First-principles data

* K2ReBr6 [Fm-3m], on the lattice of K2ReCl6: r²SCAN calculated band gap 1.2 eV
* In2Ga3AlAs6 [Cm, No. 8], +1% biaxial strain in the (001) plane: HSE06 calculated band gap 0.9 eV
* MgZn3O4 [Amm2]: GGA-PBE softest optical mode frequency at q = 0 (negative if unstable) 63.31 1/cm
* tetragonal perovskite PbVO3: r2SCAN+rVV10 maximum site-projected spin moment 1.005 Bohr magnetons
* beta-Sn3N4: PET-OMat-S (machine-learned potential) softest optical mode frequency at q = 0 (negative if unstable) -147.0 1/cm
* α-cristobalite SiO2 [P41212]: PET-MAD-S 1.6 (machine-learned potential) ΔE (vs. C2/c phase) -2.59 meV per atom
* Ta2WRu9 [P4/mmm, No. 123], +1% biaxial strain in the (001) plane: GGA-PBEsol unit-cell parameter a 3.877 Å, lattice parameter c 11.43 Å, mass per unit volume 14.06 g/cm³, avg. NN distance rNN 2.701 Å, smallest first-neighbour distance of tungsten 2.685 Å, maximum distance from W to its first-shell neighbors 2.741 Å
* AgPAsI [Pmm2, No. 25]: PET-OMAD-S (machine-learned potential) (remark: doubtful: it relaxed to a cell whose proportions differ from the given one's by over 8%) incompressibility 41 GPa
* B1 TaC, +1.5% uniaxial strain along [111]: GGA-PBE volume 11 Å³/atom; vs experimental value: unstrained TaC (Fm-3m): volume = 11.04 Å³/atom (diffraction)
* OsPSb [Pmn2_1, No. 31]: BLYP calculated Eg (direct) 0.959 eV
* SnSi7 [Amm2, No. 38]: GW (G0W0@PBEsol) calculated Eg (direct) 0.752 eV
* Pt2GeSi [Pmc2_1, No. 26], +1% biaxial strain in the (001) plane: GGA-PBEsol maximum distance from Si to its first-shell neighbors 2.959 Å, perpendicular strain ε⊥ along the (001) normal -0.961 %
* Ge3Si3N8 [Pm, No. 6], +0.8% biaxial strain in the (010) plane: GGA-PBEsol unit-cell parameter a 7.884 Å, b 2.986 Å, lattice parameter c 7.910 Å, mass per unit volume 4.259 g/cm³, avg. NN distance rNN 1.777 Å, smallest first-neighbour distance of germanium 1.804 Å
* ScAlO3 [R3c, No. 161]: PET-OMat-S (machine-learned potential) (remark: without LO-TO splitting) highest optical phonon frequency at Γ 681 1/cm
* antifluorite Mg2Ge, at 0.5 GPa: PET-MAD-S 1.6 (machine-learned potential) volume 21 Å³/atom
* GaAlSb2 [P-4m2, No. 115]: CHGNet 0.3.0 (machine-learned potential) incompressibility 42 GPa